DFT results

| Crystal | Symmetry | System | expt. | Functional | Remark | Result |
|---|---|---|---|---|---|---|
| rhombohedral Sb | R-3m | (0001) in-plane biaxial strain of -1.2% | - | r²SCAN | doubtful: the k-mesh, or the interpolation on it, may be too coarse | N(E) within ~0.2 eV of EF 0.083 states/eV per atom |
| ZrSiCSn | P3m1 | - | - | PBE | - | N(E) within ~0.2 eV of EF 0.403 states/eV per atom |
| TbN | Fm-3m | - | ordered moment 7 μB (powder, for Tb, neutron diffraction) | revTPSS | - | average electron speed at the Fermi level 1.405 10⁵ m/s; maximum local spin moment 5.799 μB |
| Zn2As2O7 | C2/m | - | - | PBE | - | ⟨dNN⟩ (Zn site, 6-fold coordination) 2.161 Å |